Be5Ir3Si in I4mm, no. 107 was studied in r²SCAN, where its energy of formation equals -0.55 eV per atom.
CdNb2Hf in Cmm2, no. 35 was studied in r2SCAN+rVV10, where its energy of formation equals 0.05 eV per atom.
TiH3 in Pm-3n, no. 223 was studied in LDA, where its energy of formation equals -0.44 eV per atom.
SrLaGaO4 in I4mm was studied in r²SCAN, where its energy of formation equals -2.99 eV per atom.
Within r²SCAN, PtLi2Si3 in P63/mmc, no. 194 is found to have an energy of formation of -0.53 eV per atom.
Within r2SCAN+rVV10, MgAgF3 in R-3, no. 148 is found to have an energy of formation of -2.74 eV per atom.
Within r2SCAN+rVV10, stannite Cu2HgGeTe4 in I-42m is found to have an energy of formation of -0.12 eV per atom.
Hg2AsP2Br in C2/c was studied in r2SCAN+rVV10, where its energy of formation equals -0.20 eV per atom.
Within r²SCAN, AuPd2Li3 in P-3m1, no. 164 is found to have an energy of formation of -0.40 eV per atom.
Within r²SCAN, Ba2P2O7 in P-62m is found to have an energy of formation of -2.98 eV per atom.
Within r²SCAN, Al2In2Ba in I4/mmm, no. 139 is found to have an energy of formation of -0.39 eV per atom.
Al4NiY in Cmcm, no. 63 was studied in LDA, where its energy of formation equals -0.60 eV per atom. As measured, it has a formation enthalpy of -327 kJ/mol (high-temperature direct synthesis calorimetry).
Within GGA-PBE, Au4Mg3Y in Im-3m, no. 229 is found to have an energy of formation of -0.62 eV per atom.
Within B3LYP, TaO(PO4) in Cc is found to have an energy of formation of -2.80 eV per atom.
NbCuBr3Cl3 in R3, no. 146 was studied in r2SCAN+D4, where its energy of formation equals -1.07 eV per atom.
PdMgLiSb in F-43m, no. 216 was studied in r²SCAN, where its energy of formation equals -0.61 eV per atom.